First-principles data

a ReNaF6(001) slab (space group Fm-3m, No. 225) (8.4 Å thick film) was studied in r2SCAN+D3(BJ)-ATM, where its spin polarisation near the Fermi level equals 100 % and its largest spin moment on one atom equals 1.093 μB.
Within r2SCAN+rVV10, a neutral Ba vacancy in BaCa2LaNi (space group P4/mmm) (30-atom cell, from the pure elements) is found to have a defect formation energy of 1.1 eV.
Within DFT (r2SCAN), a ZnIr4Fe(101) slab (space group P4/mmm, No. 123) (10.5 Å thick film) (remark: not the ground state; doubtful) is found to have a surface energy of 2.4 J/m².
NiTaGe (space group Pnma, No. 62) was studied in DFT-LDA, where its density of states within about 0.4 eV of the Fermi level equals 0.560 states/eV per atom.
The (100) surface of perovskite LuGaO3 (space group Pnma) (11.0 Å film) was studied in hybrid DFT (HSE06), where its electron affinity equals 3.1 eV.
A neutral Ta vacancy in Ta2Ru3 (space group I4/mmm) (25-atom cell, Ru-rich) was studied in DFT (PBEsol), where its defect formation energy equals 2.4 eV.
Within r2SCAN+SOC, cadmium replacing zinc in Ga3InZn (space group P1, No. 1) (1 out of 5) is found to have a density of states within about 0.4 eV of the Fermi level of 0.333 states/eV per atom.
Within r2SCAN+D3(BJ), Pd2OCl2 (palladium(II) oxychloride) (space group I4_1/amd, No. 141) is found to have a calculated widest gap near the Fermi level of 1.068 eV and a calculated gap between filled and empty levels of 1.068 eV.
Within PET-OMat-S (machine-learned potential), MnSc3S4 (space group Pm-3m, No. 221) is found to have a bulk modulus of 93 GPa.
A neutral oxygen-site vacancy (site 1 of 4) in Mg2V2O7 (magnesium pyrovanadate) (space group C2/c, No. 15) (44-atom supercell, referenced to the pure elements) was studied in hybrid DFT (HSE06) (remark: doubtful: it includes the strain energy of another functional's geometry), where its defect formation energy equals 4.9 eV.
A neutral lithium-site vacancy in OsLiBa2O6 (space group Fm-3m, No. 225) (40-atom simulation cell) was studied in DFT (r2SCAN), where its density of states within about 0.4 eV of the Fermi level equals 0.472 states/eV per atom.
Within hybrid DFT (HSE06), a GaKH2(001) slab (space group Cmcm, No. 63) (13.5 Å thick film) is found to have a calculated smallest direct gap of 0.565 eV.
ZnCu2GeS2Te2 (space group P1, No. 1) was studied in hybrid DFT (HSE06), where its lattice constant a equals 5.667 Å, its lattice constant b equals 5.673 Å, its lattice constant c equals 6.914 Å, its density equals 5.309 g/cm³, its mean distance to the nearest neighbour equals 2.379 Å and its mean distance from Te to its 4 nearest neighbours equals 2.612 Å.
Within r2SCAN+rVV10+SOC, a sheet of UO2F2 (space group R-3m) (4 layers) is found to have an electron affinity of 6.8 eV.
Within DFT (PBEsol), Li substituting for Pd (next to 3 La and 6 Zn) in La3Pd4Zn4 (space group C2/m) (1 in 12) is found to have a substitution energy of 1.5 eV.
Neutral antisite titanium on the hafnium sublattice (site 2 of 2) in VTiHf2O8 (space group Pmmm, No. 47) (36-atom simulation cell) was studied in DFT (PBEsol), where its density of states within about 0.4 eV of the Fermi level equals 0.231 states/eV per atom, its spin polarisation near the Fermi level equals 95.28 %, its net spin moment of the cell equals 3 μB and its largest spin moment on one atom equals 0.925 μB.
Within DFT (r2SCAN), SnGe8C (space group Cm, No. 8) is found to have a lattice constant a of 6.832 Å, a lattice constant b of 3.945 Å and a lattice constant c of 16.36 Å.
Within DFT (PBEsol), cadmium replacing indium (site 2 of 3) in AlGaIn2Sb4 (space group P-4m2, No. 115) (1 out of 8) (remark: doubtful) is found to have a net spin moment of the cell of 0.407 μB and a largest spin moment on one atom of 0.041 μB.
a W2GeSi3(010) slab (space group Immm, No. 71) (11.9 Å thick film) was studied in hybrid DFT (HSE06), where its density of states within about 0.2 eV of the Fermi level equals 0.215 states/eV per atom.
Co5TaTi6 (space group Immm, No. 71) was studied in SOGGA, where its density of states within about 0.4 eV of the Fermi level equals 0.965 states/eV per atom, its spin polarisation near the Fermi level equals 7.87 % and its largest spin moment on one atom equals 0.544 μB.
a CuPdHf(110) slab (space group I4mm, No. 107) (11.9 Å thick film) was studied in DFT (r2SCAN), where its calculated band gap equals 0.0 eV.
Within DFT (r2SCAN), a UCs2I6(10-10) slab (space group P-3m1, No. 164) (7.1 Å thick film) is found to have a largest spin moment on one atom of 2.073 μB.
InAgAu2Sb (space group P3m1, No. 156) was studied in DFT (PBEsol), where its volume equals 22 Å³ per atom.
The (010) surface of Ta3O7F (space group Cmmm) (16.0 Å film) was studied in hybrid DFT (HSE06), where its ionization potential equals 6.6 eV.
chalcopyrite MgSiP2 (space group I-42d) was studied in HSE03, where its calculated widest gap near the Fermi level equals 1.831 eV and its calculated gap between filled and empty levels equals 1.831 eV. In experiments on MgSiP2 (I-42d), the band gap is 2.2 eV.
A neutral arsenic-site vacancy (next to 1 Al and 3 Ga) in Al3Ga4As7 (space group R3, No. 146) (42-atom supercell, referenced to the pure elements) was studied in PET-OMat-S (machine-learned potential), where its defect formation energy equals 3.2 eV.
Within hybrid DFT (HSE06), ZnNaP (space group P6_3/mmc, No. 194) is found to have a calculated widest gap near the Fermi level of 1.951 eV and a calculated gap between filled and empty levels of 1.951 eV.
Within r2SCAN+rVV10, the (110) surface of LaNiBi (space group F-43m) (4.7 Å film) is found to have a surface energy of 1.0 J/m².
Within DFT-LDA, the (111) surface of ZrCd3 (space group Pm-3m) (15.0 Å film) (remark: doubtful: it includes the strain energy of another functional's geometry) is found to have a surface energy of 1.3 J/m².
Within hybrid DFT (HSE06), a neutral C interstitial in Hf2TiGe2 (space group P4/mbm) (30-atom cell, from the pure elements) (remark: doubtful: it includes the strain energy of another functional's geometry) is found to have a defect formation energy of -1.5 eV.
Within DFT (PBEsol), a Ga3RhIr2Mg3(10-10) slab (space group P-62m, No. 189) (6.3 Å thick film) is found to have a work function of 4.3 eV.
Within r2SCAN+D3(BJ), Cd substituting for Cu in Pt2CuAl (space group P4/mmm) (1 in 8) is found to have a density of states within about 0.4 eV of the Fermi level of 0.195 states/eV per atom.